Simulation summary

## CaCdZnO3 [P3m1]
SevenNet-l3i5 (machine-learned potential) results
remark: without LO-TO splitting
ω$_{max}$(Γ): 513 cm⁻¹

## SnGeO4 [Cmmm], +2.4% uniaxial strain along [010]
r2SCAN results
lowest optical-branch frequency at the BZ center (negative for an imaginary mode): 137.4 cm⁻¹

## Al2O3 [R-3], +1% uniaxial strain along [0001]
PBE+D3(BJ) results
volume: 9.1 Å³/atom
measured: unstrained Al2O3 (R-3c): volume = 8.47 Å³/atom (diffraction)

## HgNa$_3$ [Fm$\bar{3}$m, #225]
PBEsol results
lowest optical-branch frequency at the BZ center (negative for an imaginary mode): 63.37 cm⁻¹

## antifluorite Li2Te [Fm-3m]
PBE results
total (electronic + ionic) dielectric constant: 8.8

## CHfSnTa [P3m1, #156]
PBEsol results
formation enthalpy: 0.55 eV atom⁻¹

## 14H-silicon carbide, uniaxial strain ε = +1.6% along [1$\bar{1}$00]
HSE06@PBE results
theoretical minimum direct energy gap: 3.891 eV
measured: unstrained SiC (3C, F-43m): smallest direct gap = 6.0 eV (298 K)

## ordered Ta$_{0.5}$Nb$_{0.5}$Bi [Imm2, #44]
PET-MAD-S 1.6 (machine-learned potential) results
formation enthalpy: 0.35 eV atom⁻¹

## CuPt-ordered InP$_{0.5}$As$_{0.5}$, biaxially strained by -1.5% in the (0001) plane
PBE results
remark: without LO-TO splitting
ω$_{max}$(Γ): 296 cm⁻¹

## NbOCl3 [P-421m], +3.6% uniaxial strain along [100]
rev-vdW-DF2 results
volume: 23.2 Å³/atom
measured: unstrained NbOCl3 (P-421m): volume = 23.43 Å³/atom (diffraction)

## Ni$_4$O$_5$Zn [Immm, #71]
PBE results
maximum site-projected spin moment: 1.557 μB

## AlCuPt [P3m1, #156]
PBEsol results
mean density of states in a window of roughly ±0.2 eV centred on E$_F$: 0.446 states/eV per atom
average Fermi velocity: 6.971 10⁵ m/s
directionally averaged bare plasma frequency: 6.992 eV
in-plane Drude plasma frequency: 6.614 eV
Drude plasma frequency for light polarized along c: 7.693 eV
(ρλ)_avg over directions: 8.139 10⁻¹⁶ Ω m²

## Ge$_3$PbSe$_4$ [Cm, #8]
PBEsol results
formation enthalpy: -0.29 eV atom⁻¹

## TiMo2TaTe8 [Pmm2]
r2SCAN results
remark: doubtful: it includes the strain energy of another functional's geometry
formation enthalpy: -0.40 eV atom⁻¹

## Ge$_4$NbTi$_3$ [Pmmm, #47]
RPBE results
remark: doubtful: it includes the strain energy of another functional's geometry
formation enthalpy: -0.35 eV atom⁻¹

## zinc silicon nitride [R3m, #160]
LDA results
lowest optical-branch frequency at the BZ center (negative for an imaginary mode): 167.8 cm⁻¹

## α-quartz silica
PBEsol results
remark: without LO-TO splitting
ω$_{max}$(Γ): 1140 cm⁻¹
measured: highest zone-centre phonon = 1157 cm⁻¹ (1.5 K, infrared reflectivity fit)

## ordered In$_{1.5}$Al$_{0.5}$O$_3$ [R3, #146], biaxially strained by -1.6% in the (0001) plane
PBEsol results
electron effective mass: 0.21 m_0

## MoS2, sheet, +1.2% biaxial strain in its plane
non-SCC DFTB+LJ (tight binding) results
electron effective mass: 0.57 m_0

## Li4ZrTiSi2O10 [P4mm], +1.2% biaxial strain in the (001) plane
HSE06 results
theoretical E$_g$: 5.05 eV

## MoS$_2$Se$_2$Sn [P3m1, #156], biaxially strained by -1.6% in the (0001) plane
WC results
theoretical E$_g$: 0.00 eV

## ordered Ga$_{0.75}$Al$_{0.25}$N [Amm2, #38], uniaxial strain ε = +2% along [010]
PBEsol results
distance from aluminum to the furthest atom in its first coordination sphere: 1.910 Å
average strain perpendicular to the loading direction: -0.517 %

## GaScTe$_3$ [P3m1, #156], using the ScInTe$_3$ cell parameters
r2SCAN+D3(BJ) results
remark: doubtful: the gap is so narrow that the bands may be inverted
electron effective mass: 0.40 m_0

## ordered Sc$_{0.25}$In$_{0.25}$Al$_{0.5}$N [P2/m, #10], biaxially strained by -1% in the (001) plane
PBE results
strain energy: 3.468 meV atom⁻¹
average in-plane stress (tensile positive): -5.247 GPa